DFT results

BEEF-vdW run on Sb4TeSe3Cl4 (#156), ε_biax = -2.4% in the (0001) plane finished: electron band mass = 0.26 mₑ
TASK run on B4NPAs2 (#115) finished: hole effective mass (harmonic mean over directions) = 0.245 mₑ, median ħω of optical transitions = 7.185 eV
SCAN run on InWCa2O6 (#225) (remark: doubtful: the average over energy may be far from the value at the Fermi level itself, and can even change the other way) finished: electronic DOS in a window of about ±0.2 eV centered on the Fermi energy = 0.730 states/eV per atom
r2SCAN run on TlY2CsTe4 (#187) finished: calculated lowest direct band-gap energy E_dir = 2.250 eV
WC run on ordered In0.5Ga0.5S0.5Se0.5, freestanding sheet, biaxially strained in plane by -0.75% finished: valence band maximum below the vacuum level = 5.4 eV
DD-PBE0 run on C2H2N6O4 (#14) finished: calculated lowest direct band-gap energy E_dir = 6.910 eV
LDA run on C12H4F4Cl2O2 (#2) (remark: doubtful: it includes the strain energy of another functional's geometry) finished: E_f = -0.4 eV/atom
r²SCAN+SOC run on Sn2Rh3Ba (#191), ε_biax = -2% in the (11-20) plane finished: average in-plane stress (σ_xx + σ_yy)/2 (tensile > 0) = -5.078 GPa
HSE06 run on Na2AgTlF6 (R3), -1% biaxial strain in the (11-20) plane finished: a = 5.842 angstrom, lattice constant c = 15.42 angstrom, ρ_calc = 5.110 g/cm^3, average nearest-neighbour interatomic distance = 2.212 angstrom, minimum first-shell distance around Na = 2.252 angstrom, longest Na bond length in the first coordination shell = 2.413 angstrom
revTPSS run on Ba3Ga3Si2SbO14 (P321) (remark: doubtful) finished: hole effective mass (harmonic mean over directions) = 7.815 mₑ
PBEsol run on Mn3Al5 (Cmmm), -1.5% biaxial strain in the (001) plane finished: electronic DOS in a window of about ±0.4 eV centered on the Fermi energy = 0.555 states/eV per atom, largest single-site spin moment (m_max) = 2.225 Bohr magnetons, elastic strain energy = 4.121 meV atom⁻¹, average in-plane stress (σ_xx + σ_yy)/2 (tensile > 0) = -3.218 GPa
PBEsol run on ZrNbCAs (P-3m1), -1.2% biaxial strain in the (10-10) plane finished: electronic DOS in a window of about ±0.4 eV centered on the Fermi energy = 0.366 states/eV per atom, elastic strain energy = 3.919 meV atom⁻¹, average in-plane stress (σ_xx + σ_yy)/2 (tensile > 0) = -3.886 GPa
SevenNet-0+D3(BJ) (machine-learned potential) run on rutile titanium(IV) oxide finished: volume = 11 Å³/atom [measured: volume 10.41 Å³/atom (diffraction)]
rev-vdW-DF2 run on ordered Ga2S1.5SeTe0.5 (#8) finished: mean first-shell distance at the Ga site = 2.542 angstrom
HSE06+D3(BJ) run on ordered In0.75Ga0.25S (#8), (100) biaxial strain, ε_∥ = +2%, ε_⊥ = 0 finished: calculated energy band gap = 1.4 eV
optB86b-vdW run on Be2ZnS3 (#9) finished: E_f = -1.1 eV/atom